Simulation summary

At the AM05 level, monoclinic Cd₅S₄Se (Cm) (biaxially strained by +2% in the (010) plane) shows a calculated band gap of 0.87 eV. When unstrained Al2O3 (phase not stated) is measured, the band gap is 9.0 eV. According to PBE0@PBE, Al2O3 (R3m) (-3% biaxial strain in the (0001) plane) has a calculated band gap of 7.01 eV. At the GW (G₀W₀@PBE) level, ZrMo2O8 (P-3m1) (+1.5% biaxial strain in the (0001) plane) shows a calculated band gap of 4.89 eV. According to PBEsol, Ag5Ti2F13 (C2/m) (+0.5% biaxial strain in the (001) plane) has a calculated band gap of 1.78 eV. At the HSE06 level, orthorhombic YSc₂N₃ (Cmcm) (remark: doubtful: the step to a band edge, which was taken from another method's bands, may not hold here) shows a calculated band gap of 0.99 eV. At the WC level, cubic BaCaTi₂O₆ (Fm3̄m) (in the unit cell of BaSrTi₂O₆) shows a calculated band gap of 1.80 eV. According to B3LYP, monoclinic Sn₃GeO₄ (Cm) (at 2 GPa) has a calculated band gap of 2.53 eV. When unstrained Ga0.5In0.5P (alloy, F-43m) is measured, the band gap is 1.9 eV (298 K, direct, random alloy (disordered Ga/In)). According to GW (G₀W₀@PBE), CuAu-ordered InGaP₂ (under biaxial strain of +2% in the (001) plane, other dimensions fixed) has a calculated band gap of 1.07 eV. According to WC, cubic Ba₂GaTaO₆ (Fm3̄m) has a calculated band gap of 3.87 eV. According to HSE06@PBE, Li5BiO (F-43m) (at 8 GPa) has a calculated band gap of 1.53 eV. At the r2SCAN level, orthorhombic WMoO₆ (Amm2) (under biaxial strain of +2% in the (001) plane, other dimensions fixed) shows a calculated band gap of 1.73 eV. When Cs2LiYCl6 (Fm-3m) is measured, the band gap is 7.5 eV (estimate from optical spectroscopy). According to HSE06@PBE, elpasolite Cs2LiYCl6 (Fm-3m) has a calculated band gap of 6.56 eV. According to PBE0@PBE, an ultrathin sheet of gallium monosulfide (GaS) (in the unit cell of GaSe) has a calculated band gap of 3.16 eV. According to PBEsol0, monoclinic Pb₃ZrTi₂O₉ (Cm) (biaxially strained by +1% in the (001) plane) has a calculated band gap of 4.13 eV. As measured, unstrained AlSb (F-43m) has a band gap of 1.6 eV (300 K). According to GW (G₀W₀@PBE), AlSb (F-43m) (-0.8% uniaxial strain along [110]) has a calculated band gap of 1.64 eV. According to LDA, trigonal WMoSeTe₃ (P3m1) (applied [112̄0]–[11̄00] shear of +1.5%) has a calculated band gap of 0.61 eV. At the r2SCAN level, SnSi3 (P-4m2) shows a calculated band gap of 0.39 eV. According to LDA, tetragonal lithium orthoantimonate (Li₃SbO₄) (I4/mmm) (under biaxial strain of +2.4% in the (001) plane, other dimensions fixed) has a calculated band gap of 1.69 eV. At the LDA level, monoclinic YGa₃N₄ (C2/m) (in the unit cell of YSc₃N₄) shows a calculated band gap of 0.34 eV. When unstrained BaTiO3 (tetragonal, P4mm) is measured, the band gap is 3.2 eV (approximate). At the GW (G₀W₀@PBE) level, tetragonal perovskite barium titanium oxide (+2.4% axial strain in the [110] direction) shows a calculated band gap of 3.18 eV. According to PBE, rhombohedral Cd₅SSe₂Te₂ (R3m) (remark: doubtful: the gap is so narrow that the bands may be crossed or inverted) has a calculated band gap of 0.07 eV. At the PBE level, BaSrHf2O6 (P4/mmm) (on the lattice of BaSrTi2O6) shows a calculated band gap of 3.84 eV. According to PBE0@PBE, tetragonal aluminium tantalate (AlTaO₄) (P4̄m2) (at 4.5 GPa) has a calculated band gap of 5.74 eV. According to PBE+D3(BJ), trigonal Au₂AgIn₂ (P3m1) (at 2 GPa) has a calculated band gap of 0.00 eV. At the HSE06 level, trigonal Zn₄S₃Se (P3m1) shows a calculated band gap of 2.81 eV. According to r2SCAN, monoclinic BeHg₃Zn₂Te₆ (Cm) (remark: doubtful) has a calculated band gap of 0.52 eV. At the r²SCAN+D3(BJ) level, tetragonal CdBe₂Ge₂ (P4/nmm) shows a calculated band gap of 0.00 eV. According to r²SCAN0, KScZr2O6 (Amm2) has a calculated band gap of 6.18 eV. At the HSE06@PBE level, GeSi2O6 (C2) shows a calculated band gap of 6.47 eV. Measurements on Ag3SI (β, Pm-3m) find an optical gap of 1.11 eV (298 K, annealed, photoacoustic spectroscopy). According to HSE06@PBE, γ-silver sulfoiodide has a calculated band gap of 1.38 eV. At the LDA level, FePt2Ni5 (P4/mmm) (-1.5% biaxial strain in the (001) plane) shows a calculated band gap of 0.00 eV. As measured, WSSe (P3m1) has an optical gap of 1.89 eV (film, 1 layer, 4 K, reflectance contrast and photoluminescence). According to HSE06@PBE, WSSe (P-6m2) (-2.4% biaxial strain in the (0001) plane) has a calculated band gap of 1.02 eV.